Simulation summary

1. wurtzite-stannite MgCu₂SiS₄, -2.4% biaxial strain in the (010) plane: r²SCAN length of lattice vector a 7.363 angstrom, b-axis lattice constant 6.562 angstrom, c-axis lattice parameter 6.022 angstrom, ρ_calc 3.513 g cm⁻³, ⟨dNN⟩ 2.200 angstrom, minimum distance from S to its nearest neighbors 2.126 angstrom; vs observed: MgCu2SiS4 (Pmn21): a = 7.563, b = 6.448, c = 6.179 Å (single crystal, single-crystal X-ray diffraction, on the paper's own axes); unstrained MgCu2SiS4 (orthorhombic, Pmn21): density = 3.392 g/cm³ (from X-ray cell)
2. Nb₂SiC (No. 194): PBEsol min. optical phonon freq. at Γ (imag. as negative) 111.7 1/cm, phonon-limited basal-plane resistivity at 300 K 19.81 μΩ cm, 300 K lattice-scattering resistivity along c 12.92 μΩ cm, dimensionless electron–phonon coupling λel-ph 0.368, electron mean free path λ (300 K) 9.058 nm
3. ruthenium zinc phosphide Ru₂ZnP (No. 123): vdW-DF2 (remark: without LO-TO splitting) highest Γ-point phonon frequency 257 1/cm
4. Nb-W compound NbW₄ (No. 87): HISS calculated band gap 0.00 eV
5. In₅N₂P₂As (No. 160): HSEsol density of electronic states g(E) within roughly 0.2 eV on either side of the Fermi level 0.060 states/eV per atom
6. ordered W₀.₅Mo₀.₅Rh₃ (No. 187): MACE-MPA-0 (machine-learned potential) (remark: without LO-TO splitting) highest Γ-point phonon frequency 227 1/cm
7. Y-Ga compound YGa₂ (No. 191): LDA calculated band gap 0.00 eV; vs observed: band gap = 0 eV (C32, a metal, no gap)
8. Cu₃N (copper nitride) (No. 182), on the lattice of Ni3N: HSE12 calculated band gap 0.00 eV; vs observed: unstrained Cu3N (phase not stated): optical gap = 1.48 eV (powder, direct gap, Cu second phase present)
9. ordered NaSn₀.₅Ge₀.₅Cl₃ (No. 146): PBEsol (remark: doubtful) hole eff. mass (directional harmonic avg.) 0.799 m0
10. Y-La-Pd-Cu compound YLaPdCu (No. 216): r2SCAN+SOC density of electronic states g(E) within roughly 0.2 eV on either side of the Fermi level 0.693 states/eV per atom
11. SbNO (No. 9), -0.5% biaxial strain in the (001) plane: HSE06 (remark: without LO-TO splitting) highest Γ-point phonon frequency 926 1/cm
12. B₇P₃As₂Sb₂ (No. 160): PBEsol min. optical phonon freq. at Γ (imag. as negative) 66.43 1/cm, Tr(κL)/3 at 300 K 152.2 W/(m K), κ_lat ⊥ c at 300 K 201.6 W/(m K), phonon thermal conductivity along the c-axis at 300 K 53.46 W/(m K), mean phonon thermal conductivity κph at 300 K, excluding phonon-isotope scattering 173.1 W/(m K)
13. Ni-Al compound NiAl₅ (No. 12): EAM (force field) volume per atom 15.8 Å3/atom
14. cubic gallium antimonide, +2.4% shear strain between [001] and [110]: rev-vdW-DF2 strain energy per atom 1.791 meV per atom, τ_shear 0.845 GPa
15. V-Mo compound V₅Mo (No. 123): HSE06 volume per atom 13.4 Å3/atom
16. Zr₃SSe₅ (No. 156), +1% biaxial strain in the (0001) plane: WC calculated band gap 0.39 eV